crystal & space group & method & remark & formation energy [eV per atom] & lab value \\
\hline
orthorhombic SrEuSi$_{2}$Ge$_{2}$ & Imm2, #44 & PET-OMat-S (machine-learned potential) & - & -0.4 & - \\
monoclinic NbMoS$_{4}$ & Cm, #8 & r2SCAN & doubtful: it includes the strain energy of another functional's geometry & -1.1 & - \\
monoclinic Al$_{2}$HfMoO$_{8}$ & Cm, #8 & SCAN & doubtful: it includes the strain energy of another functional's geometry & -3.0 & - \\
NaN3 & C2/m & PBEsol & - & -0.2 & NaN3 (R-3m): formation enthalpy = 21.3 kJ/mol, or 0.0552 eV per atom (at 298 K) \\